rev-vdW-DF2 predicts that hcp Re (at p = 2.5 GPa) has a V/N of 14.7 Å3/atom. In the lab, Re (P63/mmc) at ambient pressure shows a volume of 14.71 Å³/atom (diffraction).
DFT (PBEsol) gives beta-SrCN2 (space group R-3m) (-1.6% biaxial strain in the (0001) plane) a V/N of 16.6 Å3/atom. When unstrained SrCN2 (R-3m) is measured, the volume is 17.12 Å³/atom (293 K, diffraction).
PET-OMat-S (machine-learned potential) gives B2 LaMg (space group #221) (ε_[001] = -1%, uniaxial) a V/N of 31.2 Å3/atom. Measurements on unstrained LaMg (Pm-3m) find a volume of 31.05 Å³/atom (diffraction).
DFT (PBE) gives Cu3Pt (space group Fm-3m) a V/N of 13.1 Å3/atom.